| Crystal | Symmetry | Case | Method | Remark | Result | experiment |
|---|---|---|---|---|---|---|
| SnSeS4 | No. 10 | - | DD-RSH-CAM | - | theoretical minimum vertical band gap 2.097 eV | - |
| Mg2Cu3Bi | No. 166 | - | MACE-MPA-0 (machine-learned potential) | without LO-TO splitting | highest-frequency Γ mode without LO–TO splitting 261 cm^-1 | - |
| Ir3RhIn4 | Im-3m | - | PET-OMAD-S (machine-learned potential) | doubtful: the cell and its end members may not have kept one structure | mixing enthalpy with respect to Pm-3m RhIn and Pm-3m IrIn -1.063 meV per atom | - |
| W5Cu | Cmmm | on the lattice of W5Ag | r²SCAN | - | density of states N(E) averaged over approximately EF ± 0.2 eV 0.745 states/eV per atom; free-carrier plasma energy averaged over all directions 4.094 eV; ρ0λ averaged over transport directions 13.40 10⁻¹⁶ Ω m² | - |
| Ta4NbW | No. 12 | +0.8% (010) biaxial strain | r2SCAN+D3(BJ) | - | volume 17.5 A^3/atom | - |
| V2Mn3Al | No. 123 | - | PET-OMat-S (machine-learned potential) | - | wavenumber of the lowest-lying optical phonon at the Brillouin zone centre (negative if imaginary) 137.2 cm^-1 | - |
| MgZnS2 | No. 31 | - | r²SCAN | without LO-TO splitting | highest-frequency Γ mode without LO–TO splitting 378 cm^-1 | - |
| MgPb2ZnTe4 | No. 160 | in the MgHg2ZnTe4 lattice | GGA-PBEsol | - | wavenumber of the lowest-lying optical phonon at the Brillouin zone centre (negative if imaginary) -35.30 cm^-1 | - |
| TiSnS2Te2 | C2 | - | GGA-PBEsol | - | elastic Debye temperature θD 102.5 K | - |
| GaBNP | Pmc21 | - | GGA-PBEsol | - | bulk modulus 166 GPa | - |
| MgCd3HgTe5 | R3m | - | GGA-PBEsol | without LO-TO splitting | highest-frequency Γ mode without LO–TO splitting 259 cm^-1 | - |
| Au4SnSiBi4 | Pm | - | GGA-PBEsol | - | a-axis lattice constant 5.654 Å; cell length b 4.060 Å; unit-cell edge length c 10.94 Å; ρ_calc 11.71 g/cc; mean distance to the closest neighbouring atom 2.700 Å; conventional unit cell angle β 90.59 deg | - |
| Fr3LaF6 | I4/m | - | HSE | - | theoretical minimum vertical band gap 6.989 eV | - |
| CaHgBr2 | No. 166 | - | PET-MAD-S 1.6 (machine-learned potential) | - | volume 38.0 A^3/atom | - |
| Nb6Cr | C2/m | -1% uniaxial strain along [100] | r²SCAN | - | volume 17.1 A^3/atom | - |
| In2GaSbAs2 | No. 44 | - | PET-OMAD-S (machine-learned potential) | - | formation energy from the elements -0.18 eV per atom | - |
| KInSe2 | No. 119 | - | PET-OMat-S+D3(BJ) (machine-learned potential) | - | Voigt–Reuss–Hill shear modulus 13.00 GPa; E_Hill 34.01 GPa; C11 68.69 GPa; C12 6.03 GPa; C13 16.03 GPa; C33 52.58 GPa | - |
| MgRh2NiC | No. 123 | - | WC | - | formation energy from the elements -0.25 eV per atom | - |
| Ca2SiGeO6 | Fm-3m | - | AM05 | doubtful: the cell and its end members may not have kept one structure | mixing enthalpy with respect to Pm-3m CaSiO3 and Pm-3m CaGeO3 1.687 meV per atom | - |
| In4GeBi2S | No. 121 | - | GGA-PBEsol | without LO-TO splitting | highest-frequency Γ mode without LO–TO splitting 201 cm^-1 | - |
| Ag2CuAsS4 | I-4 | - | r²SCAN | without LO-TO splitting | highest-frequency Γ mode without LO–TO splitting 349 cm^-1 | - |
| In2Al2As3Sb | No. 160 | - | GGA-PBEsol | - | formation energy from the elements -0.22 eV per atom | - |
| Hf2WAu | No. 65 | - | HISS | - | theoretical E_gap 0.00 eV | - |
| FeNi2Cu | No. 123 | in the FePd2Cu lattice | HSE | - | density of states N(E) averaged over approximately EF ± 0.2 eV 0.385 states/eV per atom; spin polarisation near the Fermi level -38.97 %; maximum local spin moment 3.485 Bohr magnetons | - |
| V3PtS3Se5 | No. 156 | in the Sn3PtS3Se5 lattice | r²SCAN | - | density of states N(E) averaged over approximately EF ± 0.4 eV 0.655 states/eV per atom; spin polarisation near the Fermi level 76.90 %; maximum local spin moment 1.605 Bohr magnetons | - |
| stannite CZGeSe | No. 121 | uniaxial strain ε = -1.2% along [100] | DFT-LDA | - | volume 20.9 A^3/atom | unstrained Cu2ZnGeSe4 (I-42m): volume 21.73 Å³/atom (diffraction) |
| NiCN2 | R-3m | -4.5% biaxial strain in the (0001) plane, other dimensions held | DFT-LDA | - | maximum local spin moment 0.974 Bohr magnetons | - |
| Pb2Sn4Te3Se3 | C2/m | - | r²SCAN | - | ρ_calc 6.823 g/cc; mean distance to the closest neighbouring atom 3.029 Å; a-axis lattice constant 7.620 Å; cell length b 13.37 Å; unit-cell edge length c 7.656 Å; conventional unit cell angle β 109.7 deg | - |
| PtCoO2 | R-3m | +4.5% shear strain between [1-100] and [11-20] | r²SCAN | - | mean distance to the closest neighbouring atom 1.912 Å; minimum distance from O to its nearest neighbors 1.882 Å; largest O–ligand distance in the first coordination shell 1.999 Å | - |
| WMoPd4 | No. 123 | - | EAM (force field) | - | Voigt–Reuss–Hill shear modulus 29.84 GPa; E_Hill 83.77 GPa; C11 215.2 GPa; C12 90.75 GPa; C13 131.3 GPa; C33 166.6 GPa | - |
| Zr2TiS2Se4 | P-3m1 | - | rVV10 | - | C33 45.07 GPa; C44 11.52 GPa; Poisson's ratio (Voigt–Reuss–Hill average) 0.246 | - |
| Ta2Se | No. 129 | uniaxial strain ε = +0.8% along [100] | optB88-vdW | - | density of states N(E) averaged over approximately EF ± 0.2 eV 0.663 states/eV per atom; energy difference ΔE with respect to the unstrained lattice 0.600 meV per atom; uniaxial normal stress (compression negative) 1.354 GPa | - |